Task: estimate the DFT-PBEsol result for α-quartz SiO2 [P3221] (remark: doubtful).
Answer: m_h* (harmonic average over directions) 3.308 m₀

Task: estimate the revPBE result for FePtNi6 [Pmm2] (+2% biaxial strain in the (010) plane).
Answer: net spin moment 0.9 μ_B/atom

Task: estimate the DFT (LDA) result for SbTaS4 [Cm] (at 4.5 GPa).
Answer: density of electronic states g(E) within roughly 0.2 eV on either side of the Fermi level 0.292 states/eV per atom

Task: estimate the DFT-PBE result for ordered Hf0.25Zr0.75S2 [I-42m].
Answer: atomic volume 21 Å³/atom

Q: What does DFT-PBEsol give for ordered Zr0.5Hf0.5Si0.5Ge0.5 [Pmmm] (on the lattice of ZrTiSiGe)?
A: The ⟨d_NN⟩ is 2.688 Å and the ⟨d_NN⟩ (Hf site, 12-fold coordination) is 2.875 Å.

Task: estimate the SevenNet-0 (machine-learned potential) result for LiAuF6 [R-3] (+1.6% biaxial strain in the (0001) plane, other dimensions held).
Answer: lowest ω_opt(Γ) (< 0 if imaginary) 79.93 cm⁻¹

Q: What does PET-OMAD-S (machine-learned potential) give for Ga2AlP2As [P3m1]?
A: The elastic constant C44 is 36.15 GPa.

Task: estimate the DFT-PBEsol result for GeSi2N4 [Cc] (-3% biaxial strain in the (001) plane) (remark: doubtful).
Answer: m_h* (harmonic average over directions) 1.232 m₀

Q: What does PBE+D3(BJ) give for W2S3Te [Imm2]?
A: The ρ is 8.508 g cm⁻³, the ⟨d_NN⟩ is 2.459 Å, the lattice parameter a is 3.238 Å, the unit cell dimension b is 25.59 Å, the c lattice constant is 5.572 Å and the ⟨d_NN⟩ (W site, 6-fold coordination) is 2.489 Å.

Task: estimate the DFT-HSE06 result for M'-YTaO4 [P2/c].
Answer: computed direct gap E_g,dir 6.022 eV
In the lab, YTaO4 (C2/c) shows a band gap of 5.0 eV (transmittance).

Task: estimate the PET-OMAD-S (machine-learned potential) result for Au3Cu [Pm-3m] (+1% uniaxial strain along [001]).
Answer: lowest ω_opt(Γ) (< 0 if imaginary) 83.15 cm⁻¹

Q: What does DFT-PBE give for Cu3AsP2Cl2 [Fmm2]?
A: The density of electronic states g(E) within roughly 0.2 eV on either side of the Fermi level is 0.443 states/eV per atom.

Q: What does DFT-PBEsol give for Sn2Al [I4/mmm] (-3% uniaxial strain along [110])?
A: The density of electronic states g(E) within roughly 0.2 eV on either side of the Fermi level is 0.534 states/eV per atom.

Q: What does DFT-PBEsol give for orthorhombic NaTaO3 [Pnma] (at 4 GPa)?
A: The lowest ω_opt(Γ) (< 0 if imaginary) is 63.78 cm⁻¹, the average ε_∞ is 5.327 and the static refractive index n(0) averaged over directions is 2.308.

Q: What does DFT (LDA) give for Ni4PtGe3 [Pm] (on the lattice of Ni4SiGe3)?
A: The ⟨d_NN⟩ is 2.334 Å and the ⟨d_NN⟩ (Pt site, 6-fold coordination) is 2.488 Å.

Q: What does DFT-r2SCAN give for Hf [Fm-3m] (remark: doubtful: it includes the strain energy of another functional's geometry)?
A: The ΔE vs. HCP is 84.46 meV atom⁻¹.

Task: estimate the TASK result for half-Heusler ZrCoSb.
Answer: electron effective mass 1.82 m₀

Task: estimate the DFT-PBE result for Hf2Zr3SiCN3 [Imm2].
Answer: atomic volume 14 Å³/atom

Task: estimate the SevenNet-0 (machine-learned potential) result for AlLuO3 [P3m1].
Answer: lowest ω_opt(Γ) (< 0 if imaginary) 112.8 cm⁻¹

Task: estimate the DFT-PBE result for ScNbO4 [P-4m2] (remark: doubtful: it includes the strain energy of another functional's geometry).
Answer: formation energy per atom -3.0 eV atom⁻¹

Task: estimate the DFT-PBE result for ordered In0.5Al0.5As0.5Sb0.5 [R3m].
Answer: atomic volume 30 Å³/atom

Task: estimate the DFT-r2SCAN result for Cd2MnV2O8 [Cmce].
Answer: highest spin magnetic moment among all atomic sites 4.500 μ_B

Task: estimate the DFT-r2SCAN result for Hf3Co4Ni2Si6 [Fmmm].
Answer: density of electronic states g(E) within roughly 0.4 eV on either side of the Fermi level 0.519 states/eV per atom

Task: estimate the DFT-PBEsol result for ordered Sc0.5In0.5N [R-3m] (+4.5% uniaxial strain along [1-100]).
Answer: tension-positive uniaxial stress 12.51 GPa